| crystal | symmetry | case | method | result | observed |
|---|---|---|---|---|---|
| marcasite FeTe2 | Pnnm | - | DFT (r2SCAN) | calculated min. direct gap 0.872 eV | - |
| C18H8N4O2 | C2/m | at 1 GPa | HSE06+D3 | calculated min. direct gap 2.784 eV | - |
| Zn5Cd3Se4Te4 | R3m | - | hybrid DFT (HSE06) | calculated min. direct gap 0.934 eV | - |
| CdZnNaKSbAs | P3m1 | - | GW (G0W0@HSE06) | calculated min. direct gap 0.975 eV; median of the energy distribution of optical transitions 3.769 eV | - |
| C10H10O2S2 | C2/c | - | rVV10 | calculated min. direct gap 3.414 eV | - |
| TlSc2RbSe4 | P-6m2 | - | DFT (LDA) | calculated min. direct gap 1.628 eV | - |
| BiSb3P4Te4 | P1 | - | B3PW91 | calculated min. direct gap 1.242 eV | - |
| In2YRbBr6 | R3 | - | r²SCAN+rVV10 | calculated min. direct gap 3.678 eV | - |
| Fr9SbP2 | Immm | - | hybrid DFT (HSE06) | calculated min. direct gap 0.745 eV | - |
| C6H10Cl4N4Sn | P-1 | - | DFT (LDA) | calculated min. direct gap 1.630 eV | - |
| Na4CdAs2 | R-3m | +2.4% biaxial strain in the (0001) plane | DD-RSH-CAM | calculated min. direct gap 1.535 eV | - |
| HgMgCd4Se4Te2 | Pmm2 | at 6 GPa | mTASK | calculated min. direct gap 1.762 eV | - |
| VTlF8 | Amm2 | -1% uniaxial strain along [001] | hybrid DFT (HSE06) | calculated min. direct gap 4.182 eV; strain energy 0.167 meV/atom; uniaxial stress (tension positive) -0.261 GPa | - |
| InGa5Al2As8 | C2 | at 4.5 GPa | DSH | calculated min. direct gap 1.969 eV | - |
| PbGe2Cl6 | C2/m | -2% uniaxial strain along [100] | hybrid DFT (HSE06) | calculated min. direct gap 3.707 eV; hole conductivity effective mass (directional harmonic mean) 2.382 mₑ | - |
| C4H4I2HgN2 | C2/c | - | DD-r²SCANH+SOC | calculated min. direct gap 3.328 eV | - |
| Pb2GeBr6 | R-3m | - | DD-RSH-CAM | calculated min. direct gap 3.496 eV | - |
| LuY3La2O9 | P3m1 | +1.6% biaxial strain in the (10-10) plane | hybrid DFT (HSE06) | calculated min. direct gap 5.612 eV; strain energy 1.943 meV/atom; average in-plane normal stress (+ tensile, − compressive) 1.473 GPa | - |
| AgLiB2S4 | I-4 | +2.25% shear strain between [110] and [001] | hybrid DFT (HSE06) | calculated min. direct gap 3.461 eV; strain energy 1.277 meV/atom; shear stress τ 1.172 GPa | - |
| cubic K3ScF6 | Fm-3m | - | WC | calculated min. direct gap 6.436 eV | - |
| SnZrMg2N4 | P2/m | - | DFT (r2SCAN) | calculated min. direct gap 2.112 eV | - |
| Zr3TiS4Se4 | P3m1 | - | HSEsol | calculated min. direct gap 0.958 eV | - |
| Hf3CaSr2O9 | Pm | - | hybrid DFT (HSE06) | calculated min. direct gap 5.937 eV | - |
| LiRb2AsF6 | Fm-3m | -1.2% uniaxial strain along [001] | hybrid DFT (HSE06) | calculated min. direct gap 6.264 eV; strain energy 0.131 meV/atom; uniaxial stress (tension positive) -0.246 GPa | - |
| Pb2NaYS4 | P2/m | on the lattice of YNaSn2S4 | DFT (PBEsol) | calculated min. direct gap 1.108 eV | - |
| C10H18Br2N4Se2Sn | P-1 | - | rVV10 | calculated min. direct gap 3.087 eV | - |
| Mg4Rb2Cs2Sb3As | I4mm | on the lattice of Cs2K2Mg4Sb3As | hybrid DFT (HSE06) | calculated min. direct gap 1.738 eV; hole conductivity effective mass (directional harmonic mean) 0.514 mₑ; isotropic shear modulus μ (Hill approximation) 13.45 GPa; VRH Young's modulus 33.34 GPa; c11 54.52 GPa; c12 7.93 GPa | - |
| fluorite-type SiO2 | Fm-3m | - | hybrid DFT (HSE06) | calculated min. direct gap 3.618 eV; relative energy E_rel (reference: Pa-3 structure) 805.0 meV/atom | SiO2 (P42/mnm): optical gap = 8.75 eV (single crystal, 290 K, optical absorption threshold) |
| YGaN2 | C2/m | on the lattice of YInN2 | DFT (PBEsol) | calculated min. direct gap 0.763 eV | - |
| 15R-SiC | R3m | +1.5% shear strain between [11-20] and [1-100] | AK13 | calculated min. direct gap 3.960 eV | unstrained SiC (3C, F-43m): smallest direct gap = 6.0 eV (298 K) |
| CH7P7S4 | Pc | - | HSE06+D3(BJ) | calculated min. direct gap 1.888 eV; hole conductivity effective mass (directional harmonic mean) 2.461 mₑ | - |
| Sn2Au4Ba2SeS5Te2 | P1 | - | hybrid DFT (HSE06) | calculated min. direct gap 1.433 eV | - |